Simulation summary

According to GGA-PBEsol, ordered Ta0.5Nb0.5P [P-6] (remark: without LO-TO splitting) has a top zone-centre optical mode of 415 cm^-1.

According to GGA-PBEsol, LaScTa2O8 [Cm] (uniaxially strained by -1% along [100]) has a cell length a of 14.81 angstrom, a length of lattice vector b of 3.896 angstrom, a cell length c of 5.502 angstrom, a density of 7.064 g/cm3, a mean NN distance of 1.979 angstrom and a smallest first-neighbour distance of tantalum of 1.836 angstrom.

According to r²SCAN, La2LuCr3O9 [P63cm] has a max. atomic spin moment ms of 2.960 μ_B.

According to GGA-PBE, Li4CaB2O6 [Pnnm] has a computed band gap Eg of 4.81 eV.

According to SevenNet-l3i5 (machine-learned potential), Cu2AlB2 [Cmmm] has a cell volume per atom of 10.4 Å^3/atom.

In the lab, Cr2N (P-31m) shows a volume of 9.97 Å³/atom (diffraction). According to MACE-MPA-0 (machine-learned potential), beta-Cr2N [P-31m] has a cell volume per atom of 9.3 Å^3/atom.

At the GGA-PBEsol level, a two-dimensional (2D) nanosheet of ZrSSe (in-plane εxx = εyy = +1%) shows a lowest optical-branch frequency at the BZ center (negative for an imaginary mode) of 114.8 cm^-1.

Measurements on Ir (Fm-3m) find a volume of 14.15 Å³/atom (diffraction). At the r²SCAN level, fcc Ir [Fm-3m] shows a cell volume per atom of 14.3 Å^3/atom.

At the GGA-PBEsol level, a sheet of MoS2 shows an average in-plane Young's modulus Y2D of 134.4 N/m.

When Si3N4 (P63/m) is measured, a = 7.606 Å (β) and the density is 3.1 g/cm³ (β, ceramic, hot-pressed). According to DFT-LDA, β-Si3N4 [P63/m] has a cell length a of 7.590 angstrom, a cell length c of 2.898 angstrom, a density of 3.222 g/cm3 and a mean NN distance of 1.728 angstrom.

At the r²SCAN level, Na2Ca2V3O10 [I4/mmm] shows a net magnetization of 0.03 μB/atom.

At the SevenNet-0 (machine-learned potential) level, AgTaP2 [R-3m] (at 5 GPa) shows a cell volume per atom of 17.1 Å^3/atom.

According to optB88-vdW, Y4PTe3 [Pm-3m] has a ΔEf of -1.44 eV per atom.

According to SCAN, Ir2Ag2AlAs [P4mm] has an average DOS within approximately ±0.2 eV of the Fermi level of 0.185 states/eV per atom.

According to PET-MAD-S 1.6 (machine-learned potential), NaSi [Pm-3m] has an energy relative to the C2/c phase of 537.7 meV/atom.

According to rev-vdW-DF2, 1T-TiS2 [P-3m1] (-1% biaxial strain in the (0001) plane) has a lowest optical-branch frequency at the BZ center (negative for an imaginary mode) of 181.9 cm^-1.

At the r²SCAN level, K4CdAs2 [R-3m] (in the K4ZnAs2 lattice) shows a computed band gap Eg of 1.13 eV.

Measurements on Bi2Te3 (R-3m) find a volume of 33.95 Å³/atom (diffraction). At the PET-OMat-S (machine-learned potential) level, Bi2Te3 [Pnma] shows a cell volume per atom of 37.8 Å^3/atom.

According to PET-OMat-S (machine-learned potential), ordered GeS0.5Te0.5 [Pm] (biaxially strained by -1.6% in the (001) plane) has a strain energy of 3.194 meV/atom and a mean in-plane stress σ∥ (positive = tensile) of -1.256 GPa.

According to rev-vdW-DF2, BaPbF4 [P4/nmm] has a cell volume per atom of 17.7 Å^3/atom.

According to GGA-PBEsol, HfZr3S8 [P-43m] (remark: doubtful) has a hole effective mass (harmonic mean over directions) of 0.662 m_0.

According to GGA-PBE, LaAg3Si2 [P6/mmm] has an average DOS within approximately ±0.2 eV of the Fermi level of 0.483 states/eV per atom, a shear modulus (VRH average) of 34.83 GPa, a Hill Young's modulus EH of 92.01 GPa, an elastic constant C11 of 129.7 GPa, an elastic constant C12 of 64.77 GPa and an elastic constant C13 of 58.40 GPa.

In the lab, Mo2N (I41/amd) shows a volume of 11.76 Å³/atom (diffraction). According to PET-OMAD-S (machine-learned potential), Mo2N [I41/amd] has a cell volume per atom of 11.8 Å^3/atom.

According to revPBE, RuCuAl [F-43m] (+3% biaxial strain in the (111) plane, other dimensions held) has a computed band gap Eg of 0.00 eV.

According to SevenNet-l3i5 (machine-learned potential), Ir2PtRuSi4 [Pm] has a shear modulus (VRH average) of 57.67 GPa and a Hill Young's modulus EH of 157.6 GPa.

At the LAK level, AuAg2Cu2In7 [P2] (at 4 GPa) shows an average DOS within approximately ±0.4 eV of the Fermi level of 0.334 states/eV per atom.

At the GGA-PBEsol level, Ga2AlBN4 [Pm] (biaxially strained by -3% in the (001) plane) shows an average electron effective mass of 0.36 m_0.

At the GGA-PBEsol level, ScAlO3 [R3c] (uniaxially strained by +1% along [1-100]) shows a computed minimum direct band gap of 4.830 eV.

According to GGA-PBE, TiNbSe2Te2 [Pm] has a cell volume per atom of 26.8 Å^3/atom.

According to GGA-PBEsol, ZrNb5CN5 [P4mm] has a computed band gap Eg of 0.00 eV.

Experiment gives SrTiO3 (cubic, Pm-3m) a formation enthalpy of -1670.7 kJ/mol (298 K). According to SevenNet-l3i5+D3(BJ) (machine-learned potential), SrTiO3 [P4mm] has a ΔEf of -3.24 eV per atom.

According to r2SCAN+rVV10, Ti4PtNi3Si4 [Pm] (remark: doubtful: it includes the strain energy of another functional's geometry) has a ΔEf of -0.93 eV per atom.